Simulation summary

At the DFT (r2SCAN) level, PtBiSe (Pmn2$_1$, no. 31) shows a unit-cell edge length a of 4.149 Å, a lattice constant b of 5.312 Å, a cell length c of 6.501 Å, a ρ of 11.20 g/cc, an average distance from each atom to its closest neighbor of 2.644 Å and a shortest Pt nearest-neighbour distance of 2.594 Å.
At the DFT-PBEsol level, Rh$_3$Ni$_7$ (C2/m, no. 12) shows a unit-cell edge length a of 12.91 Å, a lattice constant b of 3.578 Å, a cell length c of 5.059 Å, a ρ of 10.43 g/cc, an average distance from each atom to its closest neighbor of 2.500 Å and a β angle of the conventional unit cell of 101.5 deg.
At the DFT (r2SCAN) level, Sc$_6$CuAuAl$_4$ (I4/mmm, no. 139) shows a unit-cell edge length a of 4.773 Å, a cell length c of 19.97 Å, a ρ of 4.659 g/cc and an average distance from each atom to its closest neighbor of 2.892 Å.
Experiment gives ErPt3 (Pm-3m) a = 4.05 Å (ordered Cu3Au type). According to DFT-PBEsol, L12 ErPt$_3$ has a unit-cell edge length a of 4.047 Å, a ρ of 18.85 g/cc and an average distance from each atom to its closest neighbor of 2.862 Å.
According to DFT (r2SCAN), ZrPdCuIn (F$\bar{4}$3m, no. 216) has a unit-cell edge length a of 6.497 Å, a ρ of 9.105 g/cc and an average distance from each atom to its closest neighbor of 2.813 Å.
At the hybrid DFT (HSE06) level, ordered BeSn$_{0.5}$Ge$_{0.5}$P$_{0.5}$As$_{1.5}$ (P1, no. 1) (at 1 GPa) shows a unit-cell edge length a of 5.417 Å, a lattice constant b of 5.419 Å, a cell length c of 6.653 Å, a ρ of 4.831 g/cc, an average distance from each atom to its closest neighbor of 2.260 Å and a shortest Ge nearest-neighbour distance of 2.352 Å.
Measurements on VN (Fm-3m) find a = 4.137 Å (fcc) and a density of 6.13 g/cm³ (rock-salt (B1), theoretical density from lattice constant). At the DFT (r2SCAN) level, cubic VN shows a unit-cell edge length a of 4.106 Å, a ρ of 6.232 g/cc, an average distance from each atom to its closest neighbor of 2.053 Å, a shortest N nearest-neighbour distance of 2.053 Å and a longest N–X distance (X = first-shell neighbor) of 2.053 Å.
According to DFT (r2SCAN), LaYAl$_2$O$_6$ (Imm2, no. 44) has a unit-cell edge length a of 5.297 Å, a lattice constant b of 7.481 Å, a cell length c of 5.318 Å, a ρ of 5.954 g/cc, an average distance from each atom to its closest neighbor of 1.983 Å and a shortest La nearest-neighbour distance of 2.362 Å.
According to DFT (r2SCAN), K$_2$CdSn (Cmcm, no. 63) has a unit-cell edge length a of 10.92 Å, a lattice constant b of 8.587 Å, a cell length c of 6.448 Å, a ρ of 3.397 g/cc and an average distance from each atom to its closest neighbor of 3.256 Å.
At the r²SCAN+rVV10 level, NbSTe (Cm, no. 8) (at 6 GPa) shows a unit-cell edge length a of 25.43 Å, a lattice constant b of 3.434 Å, a cell length c of 5.943 Å, a ρ of 6.574 g/cc, an average distance from each atom to its closest neighbor of 2.541 Å and a shortest S nearest-neighbour distance of 2.400 Å.
At the DFT (r2SCAN) level, Mg$_2$Ni$_2$Si$_3$ (C2/m, no. 12) (-1% uniaxial strain parallel to [100]) shows a unit-cell edge length a of 9.089 Å, a lattice constant b of 3.773 Å, a cell length c of 6.286 Å, a ρ of 4.309 g/cc, an average distance from each atom to its closest neighbor of 2.368 Å and a shortest Mg nearest-neighbour distance of 2.539 Å.
According to DFT-PBEsol, TiMn$_2$Fe$_5$ (I4/mmm, no. 139) (remark: doubtful) has a unit-cell edge length a of 3.469 Å, a cell length c of 14.54 Å, a ρ of 8.295 g/cc, an average distance from each atom to its closest neighbor of 2.410 Å, a shortest Ti nearest-neighbour distance of 2.453 Å and a longest Ti–X distance (X = first-shell neighbor) of 2.607 Å.
According to DFT (r2SCAN), VMo5Ge2 (P-4m2) has a unit-cell edge length a of 4.930 Å, a cell length c of 4.856 Å, a ρ of 9.510 g/cc and an average distance from each atom to its closest neighbor of 2.512 Å.
According to DFT (r2SCAN), TiNi$_4$Au (F$\bar{4}$3m, no. 216) (at 2.5 GPa) has a unit-cell edge length a of 6.621 Å, a ρ of 10.98 g/cc, an average distance from each atom to its closest neighbor of 2.475 Å, a shortest Ti nearest-neighbour distance of 2.745 Å, a longest Ti–X distance (X = first-shell neighbor) of 2.867 Å and a ΔV/V$_0$ of -1.151 %.
In experiments on BaMn2Ge2 (I4/mmm), a = 4.473, c = 10.98 Å (270 K, neutron powder diffraction). According to DFT-PBEsol, BaMn$_2$Ge$_2$ (I4/mmm, no. 139) has a unit-cell edge length a of 4.028 Å, a cell length c of 12.44 Å, a ρ of 6.458 g/cc, an average distance from each atom to its closest neighbor of 2.592 Å, a shortest Ge nearest-neighbour distance of 2.395 Å and a longest Ge–X distance (X = first-shell neighbor) of 2.395 Å.
At the r²SCAN+rVV10 level, In$_2$B$_4$PSb$_5$ (P3m1, no. 156) shows a unit-cell edge length a of 3.483 Å, a cell length c of 24.57 Å, a ρ of 5.874 g/cc, an average distance from each atom to its closest neighbor of 2.299 Å, a shortest B nearest-neighbour distance of 2.082 Å and a longest B–X distance (X = first-shell neighbor) of 2.347 Å.
According to DFT (r2SCAN), Sc2PBi (P63/mmc) has a unit-cell edge length a of 3.926 Å, a cell length c of 13.56 Å, a ρ of 6.051 g/cc and an average distance from each atom to its closest neighbor of 2.759 Å.
In the lab, WC (P-6m2) shows a = 2.906, c = 2.837 Å (simple hexagonal, 298 K) and a density of 15.8 g/cm³ (297 K, approximate). According to DFT (r2SCAN), hexagonal WC (P-6m2) has a unit-cell edge length a of 2.917 Å, a cell length c of 2.840 Å, a ρ of 15.54 g/cc, an average distance from each atom to its closest neighbor of 2.203 Å and a minimum nearest-neighbour distance for W of 2.203 Å.
At the DFT (r2SCAN) level, BaRhF$_6$ (R$\bar{3}$m, no. 166) shows a unit-cell edge length a of 7.455 Å, a cell length c of 7.183 Å, a ρ of 5.104 g/cc and an average distance from each atom to its closest neighbor of 2.027 Å.
At the DFT (r2SCAN) level, Ta$_4$W$_2$Mo$_3$ (P$\bar{3}$m1, no. 164) shows a unit-cell edge length a of 4.544 Å, a cell length c of 8.385 Å, a ρ of 15.28 g/cc and an average distance from each atom to its closest neighbor of 2.738 Å.
According to hybrid DFT (HSE06), BaAgAlF$_6$ (P312, no. 149) (at 1.5 GPa) has a unit-cell edge length a of 5.725 Å, a cell length c of 5.085 Å, a ρ of 4.443 g/cc and an average distance from each atom to its closest neighbor of 1.970 Å.
At the DFT-PBEsol level, Ca$_2$Fe$_2$Ge$_2$C (C2/m, no. 12) shows a unit-cell edge length a of 10.61 Å, a lattice constant b of 3.983 Å, a cell length c of 6.954 Å, a ρ of 5.104 g/cc, an average distance from each atom to its closest neighbor of 2.164 Å and a β angle of the conventional unit cell of 129.4 deg.
At the DFT (r2SCAN) level, Ba3Fe2CuO8 (Pmmm) shows a unit-cell edge length a of 3.947 Å, a lattice constant b of 3.949 Å, a cell length c of 11.76 Å, a ρ of 6.479 g/cc, an average distance from each atom to its closest neighbor of 2.127 Å and a shortest Fe nearest-neighbour distance of 1.974 Å.
At the DFT-PBEsol level, U$_4$Ir$_4$TlIn (P4/m, no. 83) shows a unit-cell edge length a of 7.652 Å, a cell length c of 3.432 Å, a ρ of 16.86 g/cc, an average distance from each atom to its closest neighbor of 2.797 Å, a shortest In nearest-neighbour distance of 2.951 Å and a longest In–X distance (X = first-shell neighbor) of 3.432 Å.